* C8H2Cl4O4 in C2/m, at 1.5 GPa: r2SCAN+rVV10 hole effective mass m_h* harmonically averaged over directions 3.680 m_0
* C₆H₁₀Br₂HgN₂S₄ in P-1, no. 2, under an applied pressure of 6 GPa: DD-PBE0 calculated minimum vertical band gap 4.367 eV
* strontium hafnium titanium oxide (Sr₂HfTiO₆) in I4/m, no. 87, shear strain of +1.5% between the [001] and [110] directions: MACE-MPA-0 (machine-learned potential) E_strain 0.326 meV/atom, shear stress τ 1.142 GPa
* Ca-Mg-La-Ni compound CaMg₃La₂Ni₄ in C222, no. 21, fixed CaMg₃La₂Pt₄ cell: r2SCAN meta-GGA density of states within about 0.2 eV of the Fermi energy 0.656 states/eV per atom
* hafnium tin selenide (HfSnSe₄) in P-3m1, no. 164: r2SCAN+rVV10 calculated minimum vertical band gap 1.338 eV
* Ag-Cu-Pd-Sn compound AgCuPdSn in Pmmm, no. 47: r2SCAN+rVV10 density of states within about 0.2 eV of the Fermi energy 0.338 states/eV per atom, average v_F 9.526 10⁵ m/s
* Ta-Mo-Co-Pt compound TaMoCo₅Pt in P4/mmm, no. 123: DFT (PBEsol) second-order elastic constant C13 206.2 GPa, second-order elastic constant C33 406.2 GPa, second-order elastic constant C44 190.2 GPa, maximum site-projected spin moment 0.419 μ_B, ν_H 0.272, longitudinal sound velocity v_l (polycrystalline) 6.028 km s⁻¹
* C₈H₁₈N₂O₄ in C2/m, no. 12, under an applied pressure of 4 GPa: mTASK calculated minimum vertical band gap 6.459 eV
* LaSO in Cmce, no. 64, biaxially strained by -2.4% in the (010) plane: SCAN cell volume per atom 18.8 Å3/atom; vs observed: unstrained LaSO (Cmce): volume = 19.43 Å³/atom (diffraction)
* scandium indium gallium nitride (Sc₂In₂GaN₅) in R-3m, no. 166: evGW0@r2SCAN calculated minimum vertical band gap 2.751 eV
* titanium cobalt selenide (Ti₄CoSe₈) in C2/m, no. 12, fixed Ti₄CoS₈ cell: DFT (PBEsol) mean nearest-neighbor separation 2.375 Å, mean first-shell distance at the Se site 2.440 Å
* Sn₃Si₃C₈ in R3m, no. 160: DFT (PBEsol) calculated energy gap 0.00 eV
* BaAu2Al2 in P4/nmm, at 0.5 GPa: r2SCAN meta-GGA volume change -0.690 %
* nickel gallium selenide (Ni₅GaSe₂) in I4/mmm, no. 139, biaxially strained by -1% in the (001) plane: r2SCAN+rVV10 cell volume per atom 14.3 Å3/atom
* cesium aluminum telluride (CsAlTe₂) in C2/c, no. 15: AM05 electron effective mass m* 0.73 m_0
* V3Ag2 in I4/mmm: r2SCAN meta-GGA density of states within about 0.2 eV of the Fermi energy 0.745 states/eV per atom, Hill shear modulus 48.24 GPa, aggregate Young's modulus Y (VRH) 130.1 GPa, second-order elastic constant C11 240.9 GPa, second-order elastic constant C12 96.74 GPa, second-order elastic constant C13 120.9 GPa
* Cs-Au-Bi compound Cs₂AuBi in Cmcm, no. 63: HSE06 hybrid DFT cell parameter a 11.95 Å, unit-cell edge length b 8.109 Å, lattice parameter c 7.495 Å, mass density 6.145 g/cc, mean nearest-neighbor separation 3.237 Å, d_min(Bi–first shell) 2.747 Å
* CoPt3Ni4 in Imm2, -1% biaxial strain in the (100) plane: DFT (PBEsol) cell volume per atom 12.2 Å3/atom
* manganese cobalt germanide (MnCo₂Ge) in Fm-3m, no. 225, biaxially strained by -1.6% in the (001) plane: BLYP magnetic moment per atom 1.25 μB per atom; vs observed: unstrained MnCo2Ge (L21, Fm-3m): saturation moment per atom = 1.28 μB (spontaneous magnetisation at 4.2 or 5 K)
* chalcopyrite AuInTe₂: r2SCAN meta-GGA cell volume per atom 33.4 Å3/atom
* W2Fe3Sb in P63/mmc: GAM magnetic moment per atom 1.24 μB per atom
* lithium mercury thallium sulfide (LiHg₂TlS₄) in I-42m, no. 121: SevenNet-0+D3(BJ) (machine-learned potential) cell volume per atom 24.5 Å3/atom
* barium vanadium fluoride (BaVF₆) in R-3m, no. 166: SevenNet-l3i5 (machine-learned potential) lowest zone-center optical phonon frequency (negative if imaginary) 40.54 cm⁻¹
* Tl₂Ag₂SeS in I-4m2, no. 119: r2SCAN meta-GGA cell volume per atom 24.9 Å3/atom
* Mn-Pd compound MnPd₈ in I4/mmm, no. 139, biaxially strained by -0.5% in the (110) plane: HSE12 calculated energy gap 0.00 eV
* InB7P6As2 in P3m1, -0.8% biaxial strain in the (0001) plane: rev-vdW-DF2 cell volume per atom 13.6 Å3/atom
* Cr₄Zn₂CAs in P-3m1, no. 164: DFT-LDA magnetic moment per atom 0.10 μB per atom
* Pt-Cu-Al compound Pt₃Cu₂Al in Cmmm, no. 65: r2SCAN meta-GGA (remark: without LO-TO splitting) highest-frequency Γ mode without LO–TO splitting 327 cm⁻¹
* sodium lanthanum titanate (NaLaTi₂O₆) in P4/mmm, no. 123: MACE-MPA-0 (machine-learned potential) lowest zone-center optical phonon frequency (negative if imaginary) -40.15 cm⁻¹
* Sr2FeNbO6 in I4/m: HSE06 hybrid DFT (remark: not the ground state; doubtful: the run may have ended in a false, metastable or unconverged electronic or spin state) maximum site-projected spin moment 0.939 μ_B
* Al₈P₇As in Fmm2, no. 42: MGGAC hole effective mass m_h* harmonically averaged over directions 0.405 m_0
* Zr₂NiGeSi in C2/m, no. 12, biaxially strained by +1.2% in the (001) plane: r2SCAN meta-GGA cell parameter a 10.00 Å, unit-cell edge length b 3.954 Å, lattice parameter c 9.554 Å, mass density 6.839 g/cc, mean nearest-neighbor separation 2.506 Å, d_min(Ni–first shell) 2.292 Å